Simulation summary

When MgBaAsF in P4/nmm is calculated with LDA (VWN), the theoretical smallest direct gap is 1.493 eV. We ran PET-OMat-S (machine-learned potential) on ZnPdIrCa2 in Imm2 and found that its compression modulus is 74 GPa. When YMnSb2 in P4/nmm is calculated with PBEsol+DMFT, the largest lasting magnetic moment of any d shell in the paramagnetic regime is 3.422 μ_B and the maximum equal-time d-shell moment is 3.586 μ_B. When In2Ge2Te7 in C2/m is calculated with HLE17, the density of states within about 0.4 eV of the Fermi energy is 0.218 states/eV per atom. We ran SCAN+rVV10 on W2CrMn in Fm-3m and found that its volume is 13 Å3/atom. We ran r2SCAN on ordered CuZn0.5Cd0.5GaS3 in P1 ((001) plane strained biaxially by -2.4%) and found that its volume is 19 Å3/atom. We ran vdW-DF-cx on NbRe in Cmmm (remark: doubtful: it includes the strain energy of another functional's geometry) and found that its formation energy from the elements is -0.2 eV per atom. When Fe5BGe2 in I4/mcm ((100) plane strained biaxially by +2%) is calculated with PBEsol (remark: doubtful), the elastic strain energy is 7.461 meV atom⁻¹. We ran r2SCAN-L on AlPd2Pt in Fmmm (-2% [100] uniaxial strain) and found that its density of states within about 0.2 eV of the Fermi energy is 0.575 states/eV per atom. When Mg2CuGaSe4 in I-4 is calculated with MACE-MPA-0+D3(BJ) (machine-learned potential), the compression modulus is 57 GPa. When SnInAg in C2/m (+1% [001] uniaxial strain) is calculated with HSE06 (remark: doubtful: it relaxed to a cell whose proportions differ from the given one's by over 8%), the density of states within about 0.2 eV of the Fermi energy is 0.407 states/eV per atom, the elastic strain energy is 0.333 meV atom⁻¹ and the uniaxial stress (tension positive) is 0.272 GPa. When Fe4Au2Pt in Cmmm is calculated with PBEsol, the density of states within about 0.2 eV of the Fermi energy is 0.844 states/eV per atom, the spin polarization ratio near the Fermi energy is -58.87 % and the maximum atom-resolved spin moment is 2.647 μ_B. We ran HSE06 on CoGeO3 (cobalt metagermanate) in R32 (alternating spin-up and spin-down (10-10) planes) and found that its theoretical energy band gap is 2.7 eV. When post-aragonite strontium carbonate is calculated with HSE06 (remark: doubtful), the hole effective mass mh* harmonically averaged over directions is 1.675 m_0. When LaTaO4 (lanthanum tantalate) in Pbca is calculated with PBEsol, the volume is 14 Å3/atom. As measured, it has a volume of 13.66 Å³/atom (diffraction). We ran HSE06+BSE on He (helium) in Im-3m (pressurized to 1.5 GPa) and found that its ground-state direct-exciton binding energy is 5.542 eV, its lowest bright exciton energy is 16.20 eV and its RI at 589 nm (incl. excitons) is 1.178.